compound, space group, case, functional, remark, result, experiment
ordered Cd0.5Zn0.5Al2O4, F-43m, -, RPBE, -, atomic volume 11 Å³ per atom, -
ordered Ga0.5Al0.5N, P3m1, "+2% biaxial strain in the (0001) plane, other dimensions held", GGA-PBEsol, -, calculated minimum direct energy gap 2.547 eV, -
AgNiVF6, P321, -, r²SCAN, -, maximum atom-resolved spin moment 1.890 μ_B, -
anatase TiO2, I41/amd, -, MACE-MPA-0+D3(BJ) (machine-learned potential), -, Debye temperature from elastic wave velocities 560.8 K, TiO2 (tetragonal): Debye temperature = 760 K (single crystal)
PbSrTi2O6, P4/mmm, on the lattice of BaSrTi2O6, mBJ, -, calculated minimum direct energy gap 2.203 eV, -
wurtzite ZnTe, P63mc, -, bond-order (force field), -, atomic volume 27 Å³ per atom, volume = 27.59 Å³/atom (diffraction)
Sc2Al3BN6, P3m1, -, revPBE, -, calculated minimum direct energy gap 2.531 eV, -
In3PAs2, C222, -, GFN1-xTB (tight binding), -, longitudinal sound velocity v_l (polycrystalline) 3.889 km/s; transverse elastic wave velocity in the polycrystal 1.779 km/s; Debye temperature from elastic wave velocities 197.7 K, -
Pb3HgMgTe5, R3m, -, TPSS, -, atomic volume 32 Å³ per atom, -
ordered VSe0.5S0.5, C2/m, -0.75% uniaxial strain along [010], GGA-PBEsol, -, atomic volume 14 Å³ per atom, -
CrMoCN, Cm, -, GGA-PBEsol, -, crystal density 7.636 g/cm3; average nearest-neighbour interatomic distance 1.979 Å; unit cell dimension a 5.481 Å; unit-cell parameter b 2.841 Å; c lattice constant 5.411 Å; conventional unit cell angle β 116.1 degrees, -
Pb3ZrTi2O9, P4mm, -, r²SCAN, doubtful: it includes the strain energy of another functional's geometry, enthalpy of formation -2.6 eV per atom, -
scandium orthotantalate, Pbcn, -, MACE-MPA-0 (machine-learned potential), without LO-TO splitting, top zone-centre optical mode 823 cm⁻¹, -
2H-tungsten(IV) selenide, P63/mmc, at 6 GPa, HSE, -, calculated bandgap 1.0 eV, WSe2 (P63/mmc) at ambient pressure: band gap = 1.2 eV (indirect)
Sr2HfMnO6, P4/mmm, +1.5% uniaxial strain along [100], GGA-PBEsol, not the ground state, atomic volume 13 Å³ per atom, -
ordered Sc0.6In0.2Al0.2N, R3m, -, GGA-PBE, -, hole eff. mass (directional harmonic avg.) 0.610 m_0; modulus of rigidity (Hill average) 119.3 GPa; VRH-averaged elastic modulus E 298.0 GPa; elastic tensor component C11 385.7 GPa; elastic tensor component C12 121.9 GPa, -
FeCoNi2B2, Fmm2, -, GGA-PBEsol, -, atomic volume 9 Å³ per atom, -
α-quartz silicon(IV) oxide, -, +1% biaxial strain in the (0001) plane, PBE0@PBE, -, calculated minimum direct energy gap 8.557 eV, "unstrained SiO2 (P42/mnm): optical gap = 8.75 eV (single crystal, 290 K, optical absorption threshold)"
AsGaSe2Te, Cm, on the lattice of SbGaSe2Te, DFT-LDA, -, calculated bandgap 0.0 eV, -
AlB5N6, Amm2, -, GFN1-xTB (tight binding), doubtful: it relaxed to a cell whose proportions differ from the given one's by over 8%, atomic volume 11 Å³ per atom, -
Zr2Ge2PI, P4mm, -, PET-MAD-S 1.6 (machine-learned potential), -, enthalpy of formation -0.8 eV per atom, -
cubic dilithium sulfide, -, -, HSE, -, calculated minimum direct energy gap 5.305 eV, -
TaVN2, Amm2, -, MACE-MPA-0 (machine-learned potential), without LO-TO splitting, top zone-centre optical mode 511 cm⁻¹, -
TaMo, Cmmm, -, r²SCAN, -, transverse elastic wave velocity in the polycrystal 2.331 km/s; Debye temperature from elastic wave velocities 305.6 K, -
NbMoN2, P63/mmc, -3% biaxial strain in the (0001) plane, GGA-PBE, -, unit cell dimension a 2.802 Å; c lattice constant 11.74 Å; crystal density 9.024 g/cm3; average nearest-neighbour interatomic distance 2.154 Å; shortest N–neighbor distance in the first coordination shell 2.123 Å; first-shell N bond distance (max.) 2.248 Å, -
hexagonal-diamond Ge, P63/mmc, +0.75% biaxial strain in the (0001) plane, GGA-PBE, without LO-TO splitting, top zone-centre optical mode 274 cm⁻¹, "unstrained Ge (4-layer polytype, P63/mmc): highest zone-centre phonon = 299 cm⁻¹ (powder, Raman)"
Sn2LaTaO6, C2/m, -, GGA-PBEsol, -, mean distance d_avg of the 5 nearest atoms from the Sn site 2.460 Å, -
GaB3N2As2, Imm2, -, r2SCAN+D3(BJ), -, electron effective mass m* 0.61 m_0, -
AlB5As6, P-62m, -, PBE+D3, -, atomic volume 20 Å³ per atom, -
FeCo2Ni, P4/mmm, -, GGA-PBEsol, -, lowest zone-center optical phonon frequency (negative if imaginary) 195.4 cm⁻¹, -
ordered WSe0.5Te1.5, P3m1, -2.4% biaxial strain in the (0001) plane, PBE+D3(BJ), doubtful, direction-averaged optical dielectric constant 16.58; orientationally averaged refractive index in the long-wavelength limit 4.072, -
Ag2Cu2SeTe, P4mm, -, WC, -, atomic volume 18 Å³ per atom, -